Simulation summary

HfO2 (hafnium(IV) oxide) (C2/m) by GGA-PBEsol (remark: without LO-TO splitting) => highest-frequency Γ mode without LO–TO splitting 834 cm-1; vs experimental value: HfO2 (P21/c): highest zone-centre phonon = 773 cm⁻¹ (Raman scattering)